First-principles data

When MoVS3Se (P3m1) is calculated with PBE+D3(BJ), the formation energy is -0.91 eV atom⁻¹.
We ran TPSS on orthorhombic Al₈MoTi₃ (#38) (remark: doubtful: it includes the strain energy of another functional's geometry) and found that its formation energy is -0.38 eV atom⁻¹.
When TiSnWSe6 (Cm) is calculated with r²SCAN+rVV10, the DOS near E_F (about ±0.2 eV) is 0.416 states/eV per atom.
We ran DFT (r2SCAN) on monoclinic SnCu₂Te₃ (#9) and found that its mean bond length between the Te site and its 4 nearest neighbours is 2.660 angstrom.
When MnP-type FeAs (Pnma) is calculated with DFT (PBEsol) (remark: not the ground state), the magnetization M is 0.24 μB per atom.
We ran DFT (r2SCAN) on monoclinic ordered Ga₀.₅Al₀.₅BN₂ (#8) (biaxially strained by -1% in the (100) plane) and found that its conduction-band effective mass is 0.79 m₀.
We ran DFT (r2SCAN) on hexagonal Sn₆Mn₆Mg (#191) ((0001)-layered antiferromagnetic order) (remark: doubtful: it includes the strain energy of another functional's geometry) and found that its energy relative to the FM-initialized state is 20.85 meV per Mn atom.
When Fe2Pd3 (I4/mmm) is calculated with EAM (force field) (remark: doubtful: it relaxed to a cell whose proportions differ from the given one's by over 8%), the frequency of the lowest Γ-point optical mode (negative values denote imaginary frequencies) is 110.3 cm⁻¹.
When rock-salt tantalum carbide (ε_[111] = -2%, uniaxial) is calculated with PET-OMat-S (machine-learned potential), the strain energy E_s is 4.869 meV per atom and the uniaxial normal stress (compression negative) is -7.006 GPa.
When orthorhombic V₃RuO₈ (#65) is calculated with DFT (PBE) (remark: doubtful), the DOS near E_F (about ±0.4 eV) is 0.544 states/eV per atom, the spin polarisation of the electronic states near the Fermi level is 52.07 % and the maximum site-projected spin moment is 0.646 Bohr magnetons.
We ran DFT (PBE) on BaBe3O4 (P-62c) (on the lattice of SrBe3O4) and found that its frequency of the lowest Γ-point optical mode (negative values denote imaginary frequencies) is 90.86 cm⁻¹, its mean high-frequency relative permittivity is 3.388, its directionally averaged long-wavelength refractive index is 1.841 and its linear birefringence (e-ray index minus o-ray index) is 0.024.
We ran DFT (PBEsol) on a nanosheet of Pt₃SeS₅ and found that its unit cell dimension a is 6.165 angstrom, its avg. NN distance r_NN is 2.390 angstrom, its thickness d from the bottommost to the topmost atom is 2.574 angstrom, its distance from selenium to the closest atom in its first coordination shell is 2.484 angstrom and its longest Se bond length in the first coordination shell is 2.484 angstrom.
When orthorhombic AlIn₅Sb₆ (#71) is calculated with PET-OMat-S (machine-learned potential), the frequency of the lowest Γ-point optical mode (negative values denote imaginary frequencies) is -30.18 cm⁻¹.
When PbFCl-type CaFCl is calculated with hybrid DFT (HSE06), the calculated band-gap energy is 7.25 eV.
When tetragonal ordered Na₀.₅Li₀.₅I₃O₈ (#81) is calculated with DFT-LDA (remark: doubtful), the conduction-band effective mass is 1.24 m₀.
When tetragonal zirconium silicate (ZrSiO₄) (#141) (ε_[110] = -3%, uniaxial) is calculated with PET-MAD-S 1.6 (machine-learned potential), the strain energy E_s is 4.647 meV per atom and the uniaxial normal stress (compression negative) is -4.551 GPa.
We ran DFT (r2SCAN) on monoclinic ordered Hf₀.₅Ti₀.₅O₂ (#8) (biaxially strained by +1% in the (010) plane) and found that its unit cell dimension a is 12.86 angstrom, its cell parameter along the b axis is 3.833 angstrom, its c-axis length is 6.814 angstrom, its ρ_calc is 6.007 g/cm^3, its avg. NN distance r_NN is 1.910 angstrom and its distance from oxygen to the closest atom in its first coordination shell is 1.744 angstrom. Experiment gives unstrained Hf0.5Ti0.5O2 (Pbcn) a density of 7.21 g/cm³.
When orthorhombic AlIn₃Sc₂N₆ (#25) is calculated with PET-MAD-S 1.6 (machine-learned potential) (remark: without LO-TO splitting), the maximum zone-center phonon frequency (no LO-TO splitting) is 690 cm⁻¹.
We ran DFT (PBE) on Si4Ge3Sn (Pm) (-0.75% biaxial strain in the (100) plane) and found that its cell volume per atom is 22.9 Å3/atom.
We ran DFT (r2SCAN) on orthorhombic Ag₃Sb (#25) (biaxially strained by -1% in the (100) plane) and found that its unit cell dimension a is 3.235 angstrom, its cell parameter along the b axis is 4.664 angstrom, its c-axis length is 5.188 angstrom, its ρ_calc is 9.447 g/cm^3, its avg. NN distance r_NN is 2.911 angstrom and its distance from silver to the closest atom in its first coordination shell is 2.885 angstrom. When Ag3Sb (Pmm2) is measured, a = 3.008, b = 4.828, c = 5.214 Å (diffraction, on the paper's own axes). When unstrained Ag3Sb (dyscrasite, Pmm2) is measured, the density is 9.75 g/cm³ (calculated from X-ray cell).
When YLuO3 (P-3m1) (+1% biaxial strain in the (0001) plane, other dimensions held) is calculated with DFT (PBEsol), the avg. NN distance r_NN is 2.243 angstrom, the distance from lutetium to the closest atom in its first coordination shell is 2.162 angstrom and the longest Lu bond length in the first coordination shell is 2.510 angstrom.
We ran DFT (PBE) on Be3HgO4 (I-42m) (remark: without LO-TO splitting) and found that its maximum zone-center phonon frequency (no LO-TO splitting) is 668 cm⁻¹.
When orthorhombic ordered Zr₀.₅Hf₀.₅WSi₂ (#25) (at 4 GPa) is calculated with DFT (PBE), the cell volume per atom is 16.1 Å3/atom.
When hexagonal ordered Ta₀.₅Nb₀.₅N (#187) is calculated with DFT (PBEsol), the ρ_calc is 11.78 g/cm^3 and the avg. NN distance r_NN is 2.213 angstrom.
We ran rev-vdW-DF2 on P2Se5 (Fdd2) and found that its cell volume per atom is 28.1 Å3/atom. As measured, P2Se5 (P21/c) has a volume of 26.97 Å³/atom (295 K, diffraction).
When hexagonal BiRh (#194) (using the PtBi cell parameters) is calculated with CHGNet 0.3.0 (machine-learned potential) (remark: without LO-TO splitting), the maximum zone-center phonon frequency (no LO-TO splitting) is 128 cm⁻¹.
We ran MACE-MPA-0 (machine-learned potential) on tetragonal Cd₂CuMn (#123) (biaxially strained by +2.4% in the (001) plane) and found that its cell volume per atom is 17.4 Å3/atom.
We ran r²SCAN+rVV10 on orthorhombic MoW₆ (#69) and found that its cell volume per atom is 15.7 Å3/atom.
We ran DFT (PBEsol) on TaRu3 (R-3m) (remark: doubtful: it includes the strain energy of another functional's geometry) and found that its formation energy is -0.16 eV atom⁻¹.
When tetragonal AlCuNi₆ (#123) (+1.8% shear deformation between [001] and [110]) is calculated with DFT (PBEsol), the calculated band-gap energy is 0.00 eV.
When trigonal mercury telluride (HgTe) (#154) is calculated with PBE+D3(BJ) (remark: without LO-TO splitting), the maximum zone-center phonon frequency (no LO-TO splitting) is 163 cm⁻¹. When HgTe (zinc blende, F-43m) is measured, the highest zone-centre phonon is 116 cm⁻¹ (film, 1.5 K, resonant Raman scattering).
When monoclinic HfMgK₂O₄ (#12) (ε_[001] = +2%, uniaxial) is calculated with DFT (PBEsol), the cell volume per atom is 13.5 Å3/atom.